DFT results

compound; space group; system; functional; remark; calculated smallest direct gap [eV]; observed
InGaAlP3; P3m1; +3.6% [1-100]/[0001] shear strain; GW (G₀W₀@LDA); -; 1.581; -
molybdenum(IV) sulfide; -; 2D form, isotropic in-plane strain of -1.2%; HSE06@PBE; -; 2.510; -
barium tin oxide; Imma; -; HSE06@PBE; -; 2.545; BaSnO3 (cubic perovskite, Pm-3m): smallest direct gap 3.57 eV (single crystal, 300 K, STEM-EELS)
cubic barium titanium oxide; -; -; LDA+U; -; 2.304; band gap 3.41 eV (thermal gap from high-temperature equilibrium conductivity (above 600 C), conductivity minimum vs PO2)
Pb2AsI; Amm2; external pressure of 2 GPa; HSE06@PBE; -; 0.655; -
strontium lanthanum gallate; I4mm; -; HSE06@PBE; -; 5.469; -
BaCaZr2O6; P4/mmm; in the unit cell of BaSrZr2O6; PBE; -; 3.530; -
calcium peroxide; I4/mmm; -; GLLB-SC; -; 5.436; -
indium(III) fluoride; Pm-3m; in the unit cell of ScF3; HSE06; -; 7.513; unstrained InF3 (R-3c): band gap 8.2 eV
rutile-type silicon dioxide; -; -1.2% [110] uniaxial strain; GW (G₀W₀@LDA); -; 8.133; unstrained SiO2 (P42/mnm): optical gap 8.75 eV (single crystal, 290 K, optical absorption threshold)
Bi2Se2Te; -; 2D form, isotropic in-plane strain of -1.6%; r2SCAN; -; 1.813; -
wurtzite Si0.5Ge0.5; P6_3mc; -; AM05; -; 0.432; -
Sb2SeTe2; R3m; +1% [11-20] uniaxial strain; r²SCAN+D3(BJ); -; 0.526; unstrained Sb2SeTe2 (alloy, R-3m): band gap 0.42 eV (98 K, FTIR)
ordered GaAs0.6Sb0.4; Imm2; -; PBE0; -; 1.020; "GaAs0.6Sb0.4 (alloy, F-43m): band gap 0.95 eV (298 K, E0 transition; flash-evaporated films and bulk samples, optical measurement)"
lanthanum yttrium oxide; P3m1; +2.4% [1-100] uniaxial strain; HSE06@PBE; -; 6.255; -
Ti2Pt2S7Se; Cm; -; PBEsol; -; 0.549; -
Sc2In2AlN5; Cm; -; PBEsol; -; 1.882; -
Sr2PbSnO6; C2/m; (001) plane strained biaxially by +3%; HSE06@PBE; -; 1.665; -
In2Al5P7; R3m; -; PBEsol; -; 1.829; -
zirconium nitride chloride; -; 2D form, +0.75% in-plane uniaxial strain perpendicular to the shortest lattice vector; PBE0@PBE; -; 4.075; -
CuPt-ordered InP0.5As0.5; R3m; (0001) plane strained biaxially by +2%; GW (G₀W₀@PBEsol); doubtful: the gap is so narrow that the bands may be crossed or inverted; 0.099; -
CdAgPO4; Cmcm; (001) plane strained biaxially by -0.5%; r2SCAN; -; 2.329; -
Al3B5As8; Pmm2; -; rev-vdW-DF2; -; 0.931; -
alpha-caesium lead iodide; -; -; GW (G₀W₀@PBE); -; 2.160; -
Sc2Al3BN6; P3m1; -; PBE; -; 2.233; -
CdMg2ZnO4; Amm2; (001) plane strained biaxially by +1.2%; PBEsol; -; 1.498; -
Sr2ZrPbO6; Pmm2; in the unit cell of Sr2ZrTiO6; PBE; -; 2.215; -
bismuth trioxide; Fd-3m; -; r²SCAN+D3(BJ); -; 3.040; Bi2O3 (β, tetragonal, P-421c): band gap 2.58 eV
wurtzite GaN; P63mc; -; WC; -; 1.857; band gap 3.39 eV (300 K)
ZrSSe; -; 2D form, isotropic in-plane strain of -0.8%; WC; -; 1.171; -
NaCl-type sodium bromide; -; (111) plane strained biaxially by -0.75%; r²SCAN+D3(BJ); -; 5.089; unstrained NaBr (Fm-3m): band gap 7.7 eV (single crystal)
ε-cobalt monosilicide; -; (001) plane strained biaxially by +0.5%; PBEsol0; -; 0.799; -